C₁₄N₂H₆TeSe (space group P1, no. 1) | HSE06+D3(BJ) (remark: doubtful: the cell isn't fully relaxed) | cell volume per atom 12.0 A^3/atom
Al₂Au₂Mg₂Sr (space group R3̄m, no. 166) | optB88-vdW | DOS near EF (about ±0.2 eV) 0.528 states/eV per atom
LaZnSrBaTe₄ (space group P2/m, no. 10) | HISS | DOS near EF (about ±0.2 eV) 0.473 states/eV per atom
Al₆Pt₅ (space group Immm, no. 71) | PBEsol | E_f -0.94 eV/atom
Ba₃GeS₄ (space group P4/mmm, no. 123) | PET-OMat-S (machine-learned potential) | elastic stiffness c44 17.01 GPa | polycrystalline Poisson's ratio ν (Hill average) 0.263 | longitudinal wave speed cL in a polycrystal 4.215 km/s | vt (polycrystal) 2.389 km/s | Debye temperature from elastic wave velocities 251.8 K
Pd₃ScCd₂ (space group P4/mmm, no. 123), in the unit cell of Mg₂ScPd₃ | PET-OMat-S (machine-learned potential) | elastic stiffness c11 141.2 GPa | elastic stiffness c12 137.6 GPa | elastic stiffness c13 134.6 GPa | elastic stiffness c33 127.7 GPa | elastic stiffness c44 62.37 GPa
Cu₂NaKRb₂As₂ (space group Pm, no. 6) | HSE06 | computed smallest valence-to-conduction band gap at the same k-point 1.736 eV
Ge₂Sn₂STe₃ (space group P4mm, no. 99) | v2-sregTM (remark: doubtful: the gap is so narrow that the bands may be inverted) | electron band mass 0.20 m_e
sodium hexafluorotantalate (space group P4₂/mcm, no. 132) | SG4 | E_f -3.12 eV/atom
ZnScInO₄ (space group R3m, no. 160), (0001) plane strained biaxially by -2% | PET-OMAD-S (machine-learned potential) | cell volume per atom 12.2 A^3/atom
InRuO3 (space group Pnma), on the lattice of YRuO3 | WC | magnetic moment 0.17 Bohr magnetons per atom
Ga₂Ru₃Nb₃ (space group R3m, no. 160), in the unit cell of V₃Ru₃Ga₂ | PBEsol | DOS near EF (about ±0.2 eV) 0.697 states/eV per atom
CaIrO3 (space group P6322), +1% biaxial strain in the (0001) plane | OFR2 | cell volume per atom 13.6 A^3/atom [expt.: unstrained CaIrO3 (Cmcm): volume = 11.29 Å³/atom (2 K, diffraction)]
Bi₂CaGeO₆ (space group R3, no. 146), in the unit cell of CaBi₂NbO₆ | HSE06 | computed band-gap energy 3.77 eV
TlAg₂LiSe₂ (space group P3̄m1, no. 164) | HSE06 | cell volume per atom 23.3 A^3/atom
NiAs-type SnIr, (112̄0) plane strained biaxially by +0.75% | r²SCAN | (112̄0) out-of-plane strain -0.911 %
MgPbSrH₆ (space group P3m1, no. 156), +2.4% [0001]/[11̄00] shear strain | TM | computed smallest valence-to-conduction band gap at the same k-point 2.380 eV
Lu3ScGe4 (space group Cm), +2% biaxial strain in the (010) plane | PBEsol | DOS near EF (about ±0.2 eV) 0.443 states/eV per atom | E(ε) − E(0) 9.406 meV/atom | average in-plane stress (tensile positive) 3.614 GPa
Ga₇NP₃As₃ (space group R3m, no. 160) | PBEsol | cell volume per atom 19.9 A^3/atom
SOI₂ (space group P2₁/c, no. 14), at 1 gigapascals | CAM-B3LYP | computed smallest valence-to-conduction band gap at the same k-point 4.648 eV
GeBr3 (space group R-3), on the lattice of GeI3 | evGW0@r2SCAN | computed band-gap energy 6.08 eV
Mg3Cu4Al (space group I4/mmm) | SOGGA | bulk modulus K 89 GPa
Ti₃YN₄ (space group P6₃/mmc, no. 194) | GFN1-xTB (tight binding) | elastic stiffness c44 85.14 GPa | polycrystalline Poisson's ratio ν (Hill average) 0.258 | longitudinal wave speed cL in a polycrystal 6.858 km/s | vt (polycrystal) 3.914 km/s | Debye temperature from elastic wave velocities 603.6 K
Cs2RuF6 (space group P-3m1) | PBEsol | bulk modulus K 22 GPa